First-principles data

Within r²SCAN+D3(BJ), Be2Si in Fm-3m is found to have a mean atomic volume of 12.1 Å3/atom. Within HSE06 hybrid DFT, Li2AuI in Fm-3m is found to have a mean atomic volume of 22.2 Å3/atom. In the lab, SrF2 (Fm-3m) shows a volume of 16.26 Å³/atom (diffraction). strontiofluorite (SrF2) (starting from the CaF2 prototype) was studied in PET-OMat-S (machine-learned potential), where its mean atomic volume equals 16.8 Å3/atom. Ag2Y2Ba2S4TeSe in Amm2 was studied in DFT (PBEsol), where its mean atomic volume equals 26.0 Å3/atom. Within HSE06 hybrid DFT, Al3RuTi2 in P3m1 is found to have a mean atomic volume of 15.9 Å3/atom. Within TM, In4NP2Sb in P3m1 is found to have a mean atomic volume of 24.6 Å3/atom. Within vdW-DF-C09, NaBaAs in F-43m is found to have a mean atomic volume of 33.9 Å3/atom. AgNb2 in C2/m was studied in MACE-MPA-0 (machine-learned potential), where its mean atomic volume equals 18.0 Å3/atom. Within HSE06 hybrid DFT, Pb3GeSSe3 in Cm is found to have a mean atomic volume of 27.5 Å3/atom. In the lab, Cd (P63/mmc) shows a volume of 21.59 Å³/atom (diffraction). Within DFT-LDA, hcp Cd (remark: doubtful: it relaxed to a cell whose proportions differ from the given one's by over 8%) is found to have a mean atomic volume of 19.9 Å3/atom. Within r2SCAN meta-GGA, Cu2ZnGeTe3S in Cm is found to have a mean atomic volume of 24.8 Å3/atom. Pt3Ru6NbTa2 in C2/m was studied in DFT (PBEsol), where its mean atomic volume equals 14.5 Å3/atom. AlPt in Pmmn was studied in PET-OMat-S (machine-learned potential), where its mean atomic volume equals 15.2 Å3/atom. Within r2SCAN meta-GGA, AlNiCo2Nb2 in P2/m is found to have a mean atomic volume of 13.2 Å3/atom. When WMgO4 (P2/c) is measured, the volume is 11.00 Å³/atom (diffraction). WMgO4 in C2/c was studied in rVV10, where its mean atomic volume equals 12.1 Å3/atom. RhIrTi2 in Fm-3m was studied in rMS-RPBEl, where its mean atomic volume equals 14.9 Å3/atom. SnHg4Se2Te3 in R3m was studied in DFT (PBEsol), where its mean atomic volume equals 25.9 Å3/atom. GaAlIn2Te2Se2 in P1 was studied in PET-MAD-S 1.6 (machine-learned potential), where its mean atomic volume equals 30.1 Å3/atom. InTlThF6 in P-6 was studied in DFT (PBEsol), where its mean atomic volume equals 17.0 Å3/atom. Measurements on MoB (I41/amd) find a volume of 10.23 Å³/atom (diffraction). Within DFT (PBEsol), beta-MoB is found to have a mean atomic volume of 10.2 Å3/atom. GaAlO2 in R-3m (+1.2% uniaxial strain along [1-100]) was studied in mBEEF, where its mean atomic volume equals 10.5 Å3/atom. Within PET-MAD-S 1.6+D3(BJ) (machine-learned potential), Cd2SeS in P3m1 (SL with (m, n) = (2, 2)) is found to have a mean atomic volume of 26.6 Å3/atom. Within PET-OMat-S (machine-learned potential), YLiS2 in I41/amd is found to have a mean atomic volume of 20.6 Å3/atom. In2CdAg3Pd3Pt3 in Cmm2 was studied in DFT-LDA, where its mean atomic volume equals 15.9 Å3/atom. Within vdW-DF2, PtHf3S3Se5 in P3m1 is found to have a mean atomic volume of 25.9 Å3/atom. In the lab, ZnCN2 (I-42d) shows a volume of 13.16 Å³/atom (293 K, diffraction). ZnCN2 in R-3m was studied in DFT-LDA, where its mean atomic volume equals 10.2 Å3/atom. LaTi2PdIr in I4mm was studied in vdW-DF-cx, where its mean atomic volume equals 20.0 Å3/atom. Experimentally, unstrained BiBaO3 (R-3) has a volume of 16.52 Å³/atom (diffraction). rhombohedral BiBaO3 (-0.8% uniaxial deformation along [0001]) was studied in PET-OMat-S (machine-learned potential), where its mean atomic volume equals 17.2 Å3/atom. Bi2GaAu3 in I4/mmm was studied in SevenNet-0 (machine-learned potential), where its mean atomic volume equals 24.7 Å3/atom. Within DFT (PBEsol), Li4Cl3Br in Pm-3m is found to have a mean atomic volume of 17.2 Å3/atom. TiGeO4 in Cmmm was studied in PET-OMAD-S (machine-learned potential), where its mean atomic volume equals 9.9 Å3/atom. Fe7Pd in Im-3m was studied in SevenNet-0 (machine-learned potential), where its mean atomic volume equals 12.1 Å3/atom.